We ran HSE06 hybrid DFT on monoclinic SrVO<sub>2</sub>(PO<sub>4</sub>) (space group #14) and found that its calculated E<sub>g</sub> (direct) is 4.18 eV.
When monoclinic Cu<sub>2</sub>TiSe<sub>3</sub> (space group #12) is calculated with HSE06 hybrid DFT, the calculated E<sub>g</sub> (direct) is 1.02 eV and the bandgap calculated with spin–orbit coupling (SOC) is 0.80 eV.
We ran HSE06 hybrid DFT on tetragonal MgHg<sub>4</sub>S<sub>5</sub> (space group #119) and found that its calculated E<sub>g</sub> (direct) is 0.93 eV, its ρ is 6.49 g cm⁻³ and its decomposition energy (negative if stable) is 6 meV per atom.
We ran HSE06 hybrid DFT on KAg2PS4 (space group I-42m) and found that its calculated E<sub>g</sub> (direct) is 2.65 eV.
We ran HSE06 hybrid DFT on perovskite BiRhO<sub>3</sub> and found that its calculated E<sub>g</sub> (direct) is 1.98 eV.
When In2Mo3O12 (space group Pbcn) is calculated with r2SCANh, the calculated E<sub>g</sub> (direct) is 5.42 eV, the ρ is 3.76 g cm⁻³ and the decomposition energy (negative if stable) is -48 meV per atom.
We ran HSE06 hybrid DFT on orthorhombic Mg<sub>2</sub>GaSbN<sub>4</sub> (space group #31) and found that its calculated E<sub>g</sub> (direct) is 2.68 eV.
Experimentally, Cu2HgSiS4 (Pmn21) has a density of 5.218 g/cm³ (wurtz-stannite, 300 K, X-ray). When Cu2HgSiS4 (space group Pmn21) is calculated with r2SCANh, the calculated E<sub>g</sub> (direct) is 1.45 eV, the bandgap calculated with spin–orbit coupling (SOC) is 1.45 eV, the ρ is 5.23 g cm⁻³ and the decomposition energy (negative if stable) is -23 meV per atom.
When orthorhombic BaCuScTe<sub>3</sub> (space group #63) is calculated with HSE06 hybrid DFT, the calculated E<sub>g</sub> (direct) is 1.27 eV.
When monoclinic BiAsS<sub>3</sub> (space group #14) is calculated with HSE06+D3, the calculated E<sub>g</sub> (direct) is 2.06 eV, the ρ is 5.60 g cm⁻³ and the decomposition energy (negative if stable) is 33 meV per atom.
We ran HSE06 hybrid DFT on tetragonal AgCu<sub>2</sub>TaSe<sub>4</sub> (space group #111) and found that its calculated E<sub>g</sub> (direct) is 2.97 eV and its bandgap calculated with spin–orbit coupling (SOC) is 2.28 eV.
As measured, BiSb3Te6 (alloy, R-3m) has a band gap of 0.17 eV (FTIR absorption edge). When monoclinic BiSb<sub>3</sub>Te<sub>6</sub> (space group #6) is calculated with HSE06 hybrid DFT, the calculated E<sub>g</sub> (direct) is 0.55 eV.